Simulation summary

Formula  Space group  Case  Theory  Remark  Calculated band gap [eV]  measured
InGa3SeS3  P3m1, trigonal  uniaxial ε_[0001] = -3%, ε_⊥ = 0  r²SCAN0  -  2.7  -
Sb4GaVO10  Cm  -2.4% biaxial strain in the (001) plane  DFT (PBE)  -  1.9  -
TiMoN  I4_1md, tetragonal  -  MS2  -  0.0  -
SnGeSb2Te5  Cm, monoclinic  [001] axis strained uniaxially by +1%  DFT-LDA  -  0.0  -
ZrPtSi  F-43m, cubic  -  GW (G0W0 from PBE)  -  1.6  -
HfSSe  -  two-dimensional structure  HSE03  -  1.2  -
ordered Pt2Ge0.5Si0.5  P-6m2, hexagonal  pressure: 2.5 GPa  DFT (PBEsol)  -  0.0  -
GeHfO4  Cmmm, orthorhombic  -  GW (G0W0 from PBEsol)  -  3.2  -
ordered Rb0.5Na0.5F  R-3m, rhombohedral  in the unit cell of CsNaF2  HSE06@PBE  -  7.2  -
VSiC2  P3m1, trigonal  in the unit cell of TaSiC2  DFT (PBEsol)  -  0.0  -
manganese selenide  R-3m, rhombohedral  -  LAK  -  1.9  MnSe (NaCl type, Fm-3m): band gap = 2.5 eV
zinc-blende GaP  F-43m  +4.5% shear strain between [110] and [001]  HSE06@PBE  -  1.9  unstrained GaP (zincblende, F-43m): band gap = 2.25 eV (300 K)
NaSnP  P6_3mc, hexagonal  biaxially strained by +2% in the (10-10) plane  AM05  -  0.6  unstrained NaSnP (P63mc): band gap = 0.95 eV (powder, diffuse reflectance)
Cu2Ti3TeP6O24  R3  -3% biaxial strain in the (0001) plane  PBE0+D3(BJ)  -  3.0  -
Ba2ScBiO6  P4/mmm, tetragonal  -  WC  -  0.0  -
Al3P2As  C222, orthorhombic  biaxially strained by +1.6% in the (001) plane  HSE06@PBE  -  2.0  -
ordered HgS0.2Se0.8  R3m, rhombohedral  [0001] axis strained uniaxially by +2%  RPBE  -  0.0  -
Fe2Pd  I4/mmm  -  PW91  -  0.0  -
sodium ferrate(V)  Pmn2_1, orthorhombic  biaxially strained by +1.6% in the (001) plane  DFT-LDA  doubtful: the gap is so narrow that the bands may be crossed or inverted  0.1  -
LaYGeI2  R3m, rhombohedral  biaxially strained by +3% in the (0001) plane  HSE06 hybrid DFT  -  0.9  -
M'-type lutetium tantalate  -  pressure: 5 GPa  WC  -  4.0  -
WMoSSe3  P3m1, trigonal  biaxially strained by -2% in the (0001) plane  DFT (PBEsol)  -  0.7  -
SiTi  I-4m2  on the lattice of SiGa  WC  -  0.0  unstrained SiTi (Pnma): band gap = 0 eV (metallic, no gap)
ordered Hf0.75Zr0.25Se2  -  two-dimensional structure, +3% uniaxial strain along the shortest lattice vector  r2SCAN meta-GGA  -  0.9  -
NbMoS3  P2_1/m, monoclinic  [001]–[010] shear strain: +0.75%  WC  -  0.0  -
SnWO5  Pm, monoclinic  +1.5% (001) biaxial strain, out-of-plane dimension fixed  HSE06@PBE  -  2.2  -
ordered Zr0.25Ti0.75O2  I-42m, tetragonal  in the unit cell of Hf3ZrO8  DFT (PBE)  -  2.0  -
Al2PBr  R3m  -  GW (G0W0 from PBEsol)  -  1.1  -
Mo3Al  Immm  +4.5% shear strain between [010] and [001]  WC  -  0.0  unstrained Mo3Al (A15, Pm-3n): band gap = 0 eV (a metal, no gap)
BAl2As2Sb  Cm, monoclinic  -  HSE06@PBE  doubtful: the step to a band edge, which was taken from another method's bands, may not hold here  0.7  -
WNbO4  Cmmm, orthorhombic  -  r2SCAN meta-GGA  -  0.0  -
B20 NiSi  P213  -4.5% uniaxial strain along [111], other dimensions held  DFT (PBE)  -  0.0  unstrained NiSi (Pnma): band gap = 0 eV (a metal, no gap)